Crystal; Space group; System; Theory; Result; experiment
Cd₆ZnS₇; I4̄m2; neutral antisite Zn on the Cd sublattice (ZnCd) (site 1 of 3), 28 atoms/cell; optB88-vdW; "theoretical widest gap near the Fermi level 0.945 eV; theoretical gap between filled and empty levels 0.945 eV"; -
Y₂ScInN₄; Pmm2; -; HSE06; "theoretical widest gap near the Fermi level 1.835 eV; theoretical gap between filled and empty levels 1.835 eV"; -
alpha-silver aluminate; -; substitutional Hg on the Al site (HgAl), substitution level 1/7; r2SCAN; "theoretical widest gap near the Fermi level 1.402 eV; theoretical gap between filled and empty levels 0.000 eV"; undoped AgAlO2 (3-layer polytype, R-3m): band gap 3.2 eV (powder, diffuse reflectance)
InGa₄AlN₆; R3; -; HSE06; "theoretical widest gap near the Fermi level 2.995 eV; theoretical gap between filled and empty levels 2.995 eV"; -
ScGa5Al2N8; Cm; Fe substituting for Ga (site 5 of 5), 1 in 10; r2SCAN; "theoretical widest gap near the Fermi level 1.589 eV; theoretical gap between filled and empty levels 1.589 eV"; -
BaIn₂Ir₄Sn₄; I4̄2m; substitutional Pb on the Sn site (PbSn), substitution level 1/12; HSE06; "theoretical widest gap near the Fermi level 0.343 eV; theoretical gap between filled and empty levels 0.343 eV"; -
hexagonal cesium tetrafluoroaluminate; P6̄2m; substitutional Sn on the Al site (SnAl), substitution level 1/6; PBEsol; "theoretical widest gap near the Fermi level 3.536 eV; theoretical gap between filled and empty levels 0.349 eV"; -
Al₈P₇As; Amm2; substitutional Hg on the Al site (HgAl) (site 6 of 6), substitution level 1/16; MN15; "theoretical widest gap near the Fermi level 1.323 eV; theoretical gap between filled and empty levels 0.000 eV; largest spin moment on one atom 0.114 μB"; -
tetragonal lanthanum niobate; -; substitutional As on the Nb site (AsNb), with 25% arsenic; HSE06; "theoretical widest gap near the Fermi level 5.927 eV; theoretical gap between filled and empty levels 5.927 eV"; LaNbO4 (C2/c): optical gap 4.35 eV (from a fit that allows for excitons, at an unstated temperature, by diffuse reflectance, on a powder)
Al₅As₂Sb₃; Cm; neutral Al-site vacancy (VAl) (site 5 of 5), 70 atoms/cell; HSE06; "theoretical widest gap near the Fermi level 0.901 eV; theoretical gap between filled and empty levels 0.000 eV"; -
Cs₂LuAgCl₆; Fm3̄m; neutral Lu-site vacancy (VLu), 40 atoms/cell; RS-DDH; "theoretical widest gap near the Fermi level 4.063 eV; net spin moment of the cell 3 μB; largest spin moment on one atom 0.456 μB"; -
GaAl₅PAs₅; Pmm2; -; HSE06; "theoretical widest gap near the Fermi level 2.059 eV; theoretical gap between filled and empty levels 2.059 eV"; -
GaAl4N5; Cm; -; HSE06; "theoretical widest gap near the Fermi level 4.490 eV; theoretical gap between filled and empty levels 4.490 eV"; -
ZnTe; Pmmn; In substituting for Zn (site 1 of 2), 1 in 12; PBEsol+D3(BJ); "theoretical widest gap near the Fermi level 0.709 eV; theoretical gap between filled and empty levels 0.000 eV"; undoped ZnTe (F-43m): band gap 2.26 eV (bulk)
Rb₃TaS₂Se₂; Fmm2; -; DD-r²SCANH; "theoretical widest gap near the Fermi level 4.396 eV; theoretical gap between filled and empty levels 4.396 eV"; -
O1-nickel dioxide; P3̄m1; substitutional Be on the Ni site (BeNi), substitution level 1/9; LDA+U; "theoretical widest gap near the Fermi level 0.612 eV; theoretical gap between filled and empty levels 0.000 eV"; -